Simulation summary

When a neutral C vacancy defect in inverse perovskite Sc<sub>3</sub>AlC (40-atom cell, from the pure elements) is calculated with DFT-PBE, the formation enthalpy is 1.75 eV.
When the (110) surface of PtNiGa2 in P4/mmm (8.5 Å film) is calculated with DFT (LDA) (remark: doubtful), the average DOS within approximately ±0.2 eV of the Fermi level is 0.490 states/eV per atom.
When As at the P position (next to 1 Al and 3 Ga) in monoclinic ordered In<sub>0.4</sub>Ga<sub>0.4</sub>Al<sub>0.2</sub>P in Cm, No. 8 (1 in 15) is calculated with DFT-r2SCAN, the lattice parameter a is 13.22 angstrom, the unit-cell edge length b is 3.989 angstrom, the unit cell dimension c is 9.795 angstrom, the avg. dopant–NN distance (4 neighbors) is 2.462 angstrom and the change in average atomic volume is 0.756 %.
We ran MS2 on monoclinic GaAl<sub>2</sub>As<sub>2</sub>P (010) in Cm, No. 8 (10.0 Å film) and found that its electron affinity is 4.44 eV.
We ran DFT-PBEsol on orthorhombic ordered Sn<sub>0.5</sub>Ge<sub>0.5</sub>O<sub>2</sub> (100) in Cmmm, No. 65 (9.7 Å film) and found that its calculated bandgap energy is 0.65 eV.
When orthorhombic ordered Sn<sub>0.5</sub>Ge<sub>0.25</sub>Si<sub>0.25</sub>O<sub>2</sub> in Pmmm, No. 47 is calculated with MACE-MPA-0+D3(BJ) (machine-learned potential), the bulk elastic modulus is 218 GPa.
When a neutral Mo-on-W antisite defect (site 2 of 2) in orthorhombic W<sub>2</sub>MoN<sub>3</sub> in Amm2, No. 38 (30-atom cell, from the pure elements) is calculated with SevenNet-l3i5 (machine-learned potential), the formation enthalpy is -0.66 eV.
We ran WC on rock-salt HfC (001) in Fm-3m, No. 225 (13.8 Å film) and found that its calculated bandgap energy is 0.00 eV.
We ran PET-OMAD-S (machine-learned potential) on trigonal CdZn<sub>2</sub>Se<sub>3</sub> (11-20) in P3m1, No. 156 (6.1 Å film) and found that its E<sub>surf</sub> is 0.37 J/m^2.
When tetragonal Mo<sub>3</sub>B<sub>2</sub> (100) in P4/mbm, No. 127 (9.0 Å film) is calculated with DFT-PBE, the E<sub>surf</sub> is 3.00 J/m^2.
We ran DFT-PBEsol on a film with its surfaces parallel to the (10-10) planes of LiCl (about 14 Å thick, with I for the outermost Cl) and found that its calculated minimum direct band gap is 3.383 eV.
We ran DFT-r2SCAN on HfZrO4 in Pc and found that its lattice parameter a is 5.043 angstrom, its unit-cell edge length b is 5.253 angstrom, its unit cell dimension c is 5.069 angstrom, its volumetric mass density is 8.254 g/cm³, its average nearest-neighbor distance ⟨d<sub>NN</sub>⟩ is 2.061 angstrom and its lattice parameter β (conventional cell) is 90.43 degrees.
We ran PBE+D3 on trigonal Sn<sub>2</sub>SiGe<sub>3</sub> (11-20) in P3m1, No. 156 (8.4 Å film, hydrogen-capped) and found that its electron affinity is 3.28 eV.
We ran PET-OMat-S+D3(BJ) (machine-learned potential) on a 2D form of orthorhombic Sb<sub>2</sub>Se<sub>3</sub> in Pnma, No. 62 (2 layers) and found that its cleaving energy is 0.53 J/m^2.
We ran DFT (LDA) on orthorhombic ordered PbZr<sub>0.5</sub>Ti<sub>0.5</sub>O<sub>3</sub> in Amm2, No. 38 and found that its hole effective mass m<sub>h</sub>* harmonically averaged over directions is 0.551 mₑ.
We ran DFT-r2SCAN on monoclinic PdSeS in P2<sub>1</sub>/c, No. 14 (remark: doubtful: it includes the strain energy of another functional's geometry) and found that its formation enthalpy is -0.32 eV atom⁻¹.
We ran r²SCAN+D4 on Au at the Cd position (site 3 of 6) in trigonal Cd<sub>6</sub>S<sub>3</sub>SeTe<sub>2</sub> in P3m1, No. 156 (1 in 18) and found that its calculated max. energy gap near E<sub>F</sub> is 0.466 eV and its calculated HOMO-LUMO energy gap ΔE<sub>HL</sub> is 0.000 eV.
Experimentally, WSSe (alloy, P63/mmc) has an optical gap of 1.77 eV (1 layer, micro-photoluminescence peak). We ran DFT (LDA) on a 2D form of trigonal WSSe in P-3m1, No. 164 (2 layers) and found that its calculated minimum direct band gap is 1.857 eV.
We ran DFT-PBE on the (110) surface of InN in F-43m (7.0 Å film) (remark: doubtful: it includes the strain energy of another functional's geometry) and found that its E<sub>surf</sub> is 1.33 J/m^2.
When PbS (Fm-3m) is measured, the smallest direct gap is 0.41 eV (rocksalt, 300 K, direct). We ran DFT-HSE06 on galena (PbS) in Fm-3m and found that its calculated minimum direct band gap is 0.745 eV.
We ran optB86b-vdW on a neutral Zr vacancy in ZrTaC2 in R-3m (28-atom cell, from the pure elements) (remark: doubtful: it includes the strain energy of another functional's geometry) and found that its formation enthalpy is 6.39 eV.
When AgGaSe2 (I-42d) is measured, the formation enthalpy is -239.4 kJ/mol (298 K, EMF). We ran rSCAN on chalcopyrite AgGaSe<sub>2</sub> (remark: doubtful: it includes the strain energy of another functional's geometry) and found that its formation enthalpy is -0.53 eV atom⁻¹.
Measurements on Ga2O3 (C2/m) find a formation enthalpy of -1090 kJ/mol (monoclinic beta). When beta-Ga2O3 in C2/m is calculated with DFT-PBE (remark: doubtful: it includes the strain energy of another functional's geometry), the formation enthalpy is -1.76 eV atom⁻¹.
When the (110) surface of ZnS (F-43m) is measured, the electron affinity is 3.8 eV ((110) face, photoemission ionisation energy minus band gap). When the (110) surface of zinc-blende ZnS in F-43m (5.7 Å film) is calculated with rev-vdW-DF2, the electron affinity is 3.84 eV.
When a sheet of Ti4S4TeSe3 is calculated with DFT-PBEsol, the average nearest-neighbor distance ⟨d<sub>NN</sub>⟩ is 2.463 angstrom, the thickness t measured between outermost atomic centres is 3.365 angstrom, the lattice parameter a is 6.758 angstrom, the avg. distance from Se to its 3 NNs is 2.583 angstrom and the avg. distance from Te to its 3 NNs is 2.799 angstrom.
We ran DFT-PBEsol on orthorhombic ordered Sn<sub>0.25</sub>Si<sub>0.25</sub>Ge<sub>0.5</sub> (010) in Fmm2, No. 42 (14.8 Å film, hydrogen-capped) and found that its E<sub>vac</sub> − E<sub>VBM</sub> is 4.33 eV.
When a neutral Cd-on-Hg antisite defect in rhombohedral ordered Cd<sub>0.5</sub>Hg<sub>0.5</sub>Te in R3m, No. 160 (28-atom cell, from the pure elements) is calculated with WC (remark: doubtful: it includes the strain energy of another functional's geometry), the formation enthalpy is -0.30 eV.
We ran DFT-PBE on monoclinic MgSn<sub>2</sub>O<sub>3</sub> (010) in P2<sub>1</sub>/m, No. 11 (8.0 Å film) and found that its average nearest-neighbor distance ⟨d<sub>NN</sub>⟩ is 2.069 angstrom, its geometric slab thickness excluding atomic radii is 6.110 angstrom and its separation of the closest pair of atoms is 1.941 angstrom.
When antifluorite K<sub>2</sub>S (111) (17.0 Å film) is calculated with DFT-PBEsol, the electron affinity is 1.08 eV.
We ran DFT-PBEsol on a 2D form of WSeTe and found that its calculated max. energy gap near E<sub>F</sub> is 1.351 eV and its calculated HOMO-LUMO energy gap ΔE<sub>HL</sub> is 1.351 eV.
In experiments on C (phase not stated), the density is 2.25 g/cm³ (black form). When 4H diamond (C) in P6<sub>3</sub>/mmc, No. 194 is calculated with DFT-PBE, the lattice parameter a is 2.519 angstrom, the unit cell dimension c is 8.308 angstrom, the volumetric mass density is 3.494 g/cm³, the average nearest-neighbor distance ⟨d<sub>NN</sub>⟩ is 1.545 angstrom and the avg. distance from C to its 4 NNs is 1.548 angstrom.
When a film with its surfaces parallel to the (111) planes of LiZn (about 14 Å thick, with Cu for the outermost Li) is calculated with DFT-r2SCAN, the WF is 4.33 eV.